| crystal | symmetry | system | functional | remark | theoretical minimum direct band gap [eV] | experiment |
|---|---|---|---|---|---|---|
| GeSi₅ | #44 | +3% uniaxial strain along [001] | HSE06@PBE | - | 1.734 | - |
| NaCl-type sodium bromide | - | - | GW (G₀W₀@PBE) | - | 6.489 | band gap 7.5 eV (NaCl structure, approximate value) |
| CSi2N4 | P21/m | - | DFT-PBEsol | - | 2.367 | - |
| Sc2InN3 | I4/mmm | -1% biaxial strain in the (001) plane | HSE03 | - | 1.422 | - |
| Cd3Hg3Be5ZnS12 | P31m | -3% biaxial strain in the (0001) plane | DFT (LDA) | - | 0.438 | - |
| Cd₂Zn₂PbGeO₈ | #25 | - | HSE06@PBE | - | 1.504 | - |
| Na₂TaNO₆ | #155 | on the lattice of Na2VNO6 | DFT-PBEsol | - | 1.375 | - |
| InAl₂Sb₃ | #1 | +4.5% uniaxial strain along [001] | DFT-PBE | doubtful: it relaxed to a cell whose proportions differ from the given one's by over 8% | 0.207 | - |
| Ga₄PAs₃ | #38 | -1.5% biaxial strain in the (001) plane | DFT (LDA) | - | 0.648 | Ga4PAs3 (alloy, F-43m): band gap 1.72 eV (film, photoluminescence) |
| CdZn₂O₃ | #44 | -1.5% biaxial strain in the (001) plane | DFT-r2SCAN | - | 0.521 | - |
| GaYN₂ | #156 | - | PBE0 | - | 2.724 | - |
| Bi2S3 | - | sheet, -1% biaxial strain in its plane | WC | - | 1.522 | - |